* AsOsSb (space group Pmn2_1): DFT-LDA calculated smallest direct gap 0.800 eV
* ScSnIO6 (space group P312): HSE06 hybrid DFT calculated smallest direct gap 2.246 eV
* AgCl5Li4 (space group R3m), +2% uniaxial strain parallel to [1-100]: DFT (PBEsol) calculated smallest direct gap 2.646 eV
* AlNaO4Sn (space group I-4): TM calculated smallest direct gap 3.180 eV
* AuCl2K (space group P6_3/mmc): HISS+SOC calculated smallest direct gap 5.388 eV, shear modulus (Hill average) 1.90 GPa, Young's modulus (Hill average) 5.37 GPa, elastic constant C11 11.46 GPa, elastic constant C12 6.89 GPa, elastic constant C13 10.40 GPa
* CdMgS2 (space group P-4m2), -3.6% equibiaxial strain in (001): HSE06 hybrid DFT calculated smallest direct gap 3.000 eV
* HfO6Pb2Ti (space group R3), in the Pb2HfZrO6 lattice: HSE06 hybrid DFT calculated smallest direct gap 3.840 eV
* AgI6LaRb2 (space group P-3m1), in the Cs2LaAgI6 lattice: DSH calculated smallest direct gap 4.832 eV
* rock-salt MgSe (space group Fm-3m), +1.2% uniaxial strain parallel to [001]: DFT (PBEsol) calculated smallest direct gap 2.421 eV; vs experimental value: unstrained MgSe (zincblende, F-43m): band gap 4.0 eV
* SSeW (space group R3m), under 2 GPa pressure: HSE06+D3(BJ) calculated smallest direct gap 2.272 eV; vs experimental value: SSeW (alloy, P63/mmc): optical gap 1.77 eV (1 layer, micro-photoluminescence peak)
* InAlS2 (space group Cm): r2SCAN+rVV10 calculated smallest direct gap 1.002 eV
* CaHMgP (space group R-3m), -1% equibiaxial strain in (11-20): r2SCAN+D4 calculated smallest direct gap 2.648 eV
* Al2Ga2In3P7 (space group Imm2): HSE06 hybrid DFT calculated smallest direct gap 2.318 eV
* HfNa2O6Se (space group R-3): BLYP calculated smallest direct gap 2.287 eV
* Al2Ga3P2Sb3 (space group R3m), sheared by +2.25% between the [11-20] and [1-100] axes: DFT (PBEsol) (remark: doubtful: the gap is so narrow that the bands may be crossed or inverted) calculated smallest direct gap 0.103 eV
* Ba4BiO10Sb3 (space group P1): DFT (PBEsol) calculated smallest direct gap 1.970 eV
* TaIrGe (space group F-43m): mBJ calculated smallest direct gap 1.829 eV
* CdMg2Te6Zn3 (space group P3m1): DFT (PBEsol) calculated smallest direct gap 1.149 eV
* AsHgI3Zn2 (space group Pm), +2.4% equibiaxial strain in (010): HSE06 hybrid DFT calculated smallest direct gap 1.554 eV, energy relative to the unstrained cell 3.740 meV/atom, mean in-plane stress, positive in tension 0.657 GPa
* BaN2Ti (space group I-42d): r2SCAN+SOC calculated smallest direct gap 2.165 eV
* CdMgTe3Zn (space group P6_3mc): r2SCAN meta-GGA calculated smallest direct gap 1.504 eV
* O3Pb2 (space group P2_1/c), under 12 GPa pressure: r2SCAN50 calculated smallest direct gap 4.618 eV
* CdZnSe2 (space group P-4m2), +2% biaxial strain in the (001) plane: HSE06 hybrid DFT calculated smallest direct gap 1.823 eV; vs experimental value: unstrained CdZnSe2 (alloy, F-43m): band gap 2.1 eV (experimental value quoted from Adachi's 2009 compilation)
* AgAl2CuTe4 (space group I-4): HISS+SOC calculated smallest direct gap 2.250 eV